{"formula": "CoNiAl5", "sg": "Cm", "xc": "MACE-MPA-0 (machine-learned potential)", "lowest zone-centre optic mode frequency (negative when imaginary) [cm^-1]": 97.10}
{"formula": "GaAlSb2", "sg": "R3m", "case": "(11-20) surface, 4.4 Å film", "xc": "GGA-PBE", "CBM depth below vacuum [eV]": 3.81}
{"formula": "B2 ScAg(1 1 0) surface", "sg": "Pm-3m", "case": "film 9.6 angstroms in thickness", "xc": "GGA-PBEsol", "average distance from each atom to its closest neighbor [Å]": 2.829, "extent of the slab's atomic coordinates along the surface normal [Å]": 7.239, "minimum atomic pair distance r_min [Å]": 2.808}
{"formula": "orthorhombic PtSi", "sg": "Pnma", "xc": "PET-OMAD-S (machine-learned potential)", "atomic volume [Å^3/atom]": 14.9, "measured": "volume 14.79 Å³/atom (diffraction)"}
{"formula": "Mg3SeTe2", "sg": "I-4m2", "case": "neutral Mg vacancy (next to 4 Te), supercell size: 30 atoms, reference: pure elements", "xc": "r²SCAN", "defect formation enthalpy ΔH_f [eV]": 4.32}
{"formula": "ordered Ge0.25Sn0.625Si0.125", "sg": "R3m", "xc": "RPBE", "density of states within about 0.4 eV of the Fermi energy [states/eV per atom]": 0.079}
{"formula": "ordered PbTe0.5S0.5", "sg": "P4/mmm", "xc": "GGA-PBEsol", "lattice parameter a [Å]": 4.370, "length of lattice vector c [Å]": 6.212, "crystal density [g/cm^3]": 8.035, "average distance from each atom to its closest neighbor [Å]": 3.090, "minimum atomic pair distance r_min [Å]": 3.090}
{"formula": "Si7CGe6", "sg": "R3m", "case": "neutral Si vacancy (site 3 of 7), supercell size: 42 atoms, reference: pure elements", "xc": "GGA-PBEsol", "defect formation enthalpy ΔH_f [eV]": 0.68}
{"formula": "ordered WSe1.25S0.75", "sg": "Cm", "case": "P substitutional on S (site 1 of 3), substitution level 1/6", "xc": "SevenNet-0+D3(BJ) (machine-learned potential)", "substitution energy [eV]": 1.00}
{"formula": "Ni2AlBi", "sg": "Pmn21", "xc": "optB88-vdW", "density of states within about 0.4 eV of the Fermi energy [states/eV per atom]": 0.594}
{"formula": "V3B2(1 0 0) surface", "sg": "P4/mbm", "case": "film 11.5 angstroms in thickness", "xc": "optB86b-vdW", "density of states within about 0.2 eV of the Fermi energy [states/eV per atom]": 0.638}
{"formula": "beta-tin Si", "sg": "I41/amd", "xc": "revTPSS", "density of states within about 0.4 eV of the Fermi energy [states/eV per atom]": 0.388}
{"formula": "ordered AuGa1.75Al0.25", "sg": "Amm2", "xc": "AM05", "density of states within about 0.4 eV of the Fermi energy [states/eV per atom]": 0.283}
{"formula": "NbTi3O8", "sg": "Pmm2", "xc": "GGA-PBEsol", "density of states within about 0.4 eV of the Fermi energy [states/eV per atom]": 0.484}
{"formula": "ordered CdS0.4Se0.4Te0.2(1 0 0) surface", "sg": "I-4m2", "case": "film 4.3 angstroms in thickness", "xc": "GGA-PBE", "calculated lowest direct band-gap energy E_dir [eV]": 1.855}
{"formula": "ordered In0.25Ga0.75Te", "sg": "P3m1", "case": "Sn substitutional on In, substitution level 1/4", "xc": "MACE-MPA-0 (machine-learned potential)", "remark": "doubtful: it includes the strain energy of another functional's geometry", "substitution energy [eV]": 0.55}
{"formula": "Ca2SrPBi(1 1 0) surface", "sg": "P4/mmm", "case": "film 6.1 angstroms in thickness", "xc": "GGA-PBE", "IP [eV]": 3.82}
{"formula": "WC-type TaAs", "case": "neutral B interstitial defect, periodic cell with 36 atoms", "xc": "GGA-PBE", "density of states within about 0.4 eV of the Fermi energy [states/eV per atom]": 0.242}
{"formula": "ordered Rb0.5K0.5Cl(11-20) surface", "sg": "R-3m", "case": "film 9.0 angstroms in thickness", "xc": "GGA-PBEsol", "CBM depth below vacuum [eV]": 1.39}
{"formula": "FePd(10-10) surface", "sg": "R-3m", "case": "film 4.6 angstroms in thickness", "xc": "GGA-PBEsol", "net magnetization [μB per atom]": 1.67}
{"formula": "In6P5As", "sg": "P1", "case": "Si substitutional on P (site 4 of 5), substitution level 1/10", "xc": "PET-MAD-S 1.6+D3(BJ) (machine-learned potential)", "substitution energy [eV]": 1.66}
{"formula": "TiZrPTe2", "sg": "R3m", "xc": "LDA", "remark": "without LO-TO splitting", "top zone-centre optical mode [cm^-1]": 376}
{"formula": "YNiSb", "sg": "F-43m", "xc": "r²SCAN", "electron effective mass m* [m_e]": 0.76}
{"formula": "Zn4TeSe3", "sg": "P-43m", "xc": "TPSS", "formation energy per atom [eV atom⁻¹]": -0.59}
{"formula": "CaGe2", "sg": "P-3m1", "case": "Ti substitutional on Ca, substitution level 1/9", "xc": "MACE-MPA-0 (machine-learned potential)", "substitution energy [eV]": 1.83}
{"formula": "ZrSeF2", "sg": "P4/mmm", "case": "neutral Se self-interstitial, supercell size: 32 atoms, reference: pure elements", "xc": "LDA", "remark": "doubtful: it includes the strain energy of another functional's geometry", "defect formation enthalpy ΔH_f [eV]": -0.02}
{"formula": "CsCl-type CsBr(1 1 0) surface", "sg": "Pm-3m", "case": "film 12.0 angstroms in thickness", "xc": "HSE06@PBE", "CBM depth below vacuum [eV]": 1.01}
{"formula": "Hf4ZrTi2IrSi8", "sg": "Pm", "case": "Ni substituting for Si (site 8 of 8), 1 in 16", "xc": "r²SCAN", "lattice parameter a [Å]": 6.674, "lattice parameter b [Å]": 3.761, "length of lattice vector c [Å]": 10.20, "mean distance between the dopant and its 9 nearest neighbours [Å]": 2.619, "lattice volume change on a per-atom basis [%]": -0.180}
{"formula": "cubic Si3N4", "xc": "rSCAN", "calculated band gap [eV]": 3.92, "measured": "band gap 4.8 eV (cubic spinel, powder, soft X-ray absorption and emission spectroscopy)"}
{"formula": "BaAlSi(11-20) surface", "sg": "P-6m2", "case": "film 10.7 angstroms in thickness", "xc": "GGA-PBEsol", "density of states within about 0.2 eV of the Fermi energy [states/eV per atom]": 0.634}
{"formula": "BiSbSeTe2", "case": "neutral Sb-on-Bi antisite in a sheet, periodic cell with 35 atoms", "xc": "GGA-PBEsol", "remark": "doubtful", "CBM depth below vacuum [eV]": 3.69}
{"formula": "TaNO", "sg": "C2/m", "case": "(001) surface, 19.3 Å film", "xc": "GGA-PBE", "average distance from each atom to its closest neighbor [Å]": 1.951, "extent of the slab's atomic coordinates along the surface normal [Å]": 17.62, "minimum atomic pair distance r_min [Å]": 1.883}